Task: estimate the r²SCAN result for YScO2S (P4mm, No. 99).
Answer: birefringence Δn (n_e − n_o) -0.018

Task: estimate the r²SCAN result for BaZnGa2Al (I-4m2, No. 119) (under uniaxial strain of +2% in the [001] direction) (remark: without LO-TO splitting).
Answer: highest-frequency Γ mode without LO–TO splitting 253 1/cm

Q: What does LDA give for Cu2Bi2O2SSe (P4mm)?
A: The calculated lowest direct bandgap is 0.420 eV.
Experimentally, BiCuOS0.5Se0.5 (alloy, P4/nmm) has a band gap of 0.89 eV (infrared diffuse reflectance).

Q: What does PET-OMat-S (machine-learned potential) give for Rh5CuAl4 (P4/mmm, No. 123)?
A: The G_H is 95.86 GPa, the VRH Young's modulus is 245.8 GPa, the C11 is 296.8 GPa, the C12 is 136.6 GPa, the C13 is 132.7 GPa and the C33 is 292.3 GPa.

Q: What does WC give for AuGa (I4_1/amd, No. 141)?
A: The density of states within about 0.2 eV of the Fermi energy is 0.423 states/eV per atom and the Fermi-surface average of v_F is 7.740 10⁵ m/s.

Task: estimate the N12 result for Cd2Hg2SeTe3 (Pmm2, No. 25).
Answer: ΔH_f -0.3 eV per atom

Q: What does GGA-PBEsol give for MnNiO2 (Cmmm, No. 65)?
A: The density of states within about 0.2 eV of the Fermi energy is 0.657 states/eV per atom, the degree of spin polarisation around E_F is 15.00 % and the largest atomic spin magnetic moment is 3.828 Bohr magnetons.

Task: estimate the vdW-DF3-opt1 result for LiAg2NbS4 (P-42m).
Answer: ΔH_f -0.8 eV per atom

Q: What does r²SCAN give for Sn2Pb2CGe3 (Pmm2)?
A: The density of states within about 0.2 eV of the Fermi energy is 0.169 states/eV per atom.

Task: estimate the r2SCAN+D3(BJ) result for KHBr2 (I4/mcm, No. 140).
Answer: electron effective mass 0.35 mₑ

Task: estimate the r2SCAN+D3(BJ) result for monocalcium aluminate (Fd-3m, No. 227).
Answer: ΔH_f -3.2 eV per atom
As measured, CaAl2O4 (orthorhombic) has a formation enthalpy of -2326 kJ/mol, or -3.444 eV/atom.

Q: What does r2SCAN+rVV10 give for GeMoTe3 (R-3, No. 148)?
A: The mass per unit volume is 6.273 g cm⁻³, the average nearest-neighbor distance is 2.605 Å, the unit cell dimension a is 6.988 Å, the c-axis lattice parameter is 20.71 Å and the Mo-site bond length averaged over the 6 nearest neighbours is 2.845 Å.

Task: estimate the GGA-PBEsol result for monoclinic hafnia (P2_1/c, No. 14) (shear strain of +4.5% between the [100] and [010] directions).
Answer: lowest zone-center optical phonon frequency (negative if imaginary) 106.2 1/cm, mean electronic dielectric constant ε_∞ 4.952 and mean long-wavelength refractive index 2.225
Measurements on HfO2 (monoclinic, P21/c) find a refractive index of 1.88 (film, at 630 nm, sputtered 120 min, 410 nm thick, spectrophotometry). Measurements on unstrained HfO2 (phase not stated) find an electronic permittivity of 4 (from refractive index squared).

Task: estimate the r²SCAN result for MoNi3Zn2 (P4/mmm, No. 123).
Answer: average volume per atom 12 A^3/atom

Q: What does GGA-PBEsol give for CaScS2 (P4/mmm, No. 123)?
A: The ΔH_f is -2.0 eV per atom.

Q: What does GGA-PBEsol give for Ti2HfIn (Cmmm, No. 65)?
A: The average volume per atom is 19 A^3/atom.